DFT results

Calculations on hexagonal indium nitride with DFT-PBE yield an energy of formation of -0.03 eV per atom. In experiments on it, the formation enthalpy is -17 kJ/mol, or -0.089 eV/atom (298 K, Barin thermochemical tables).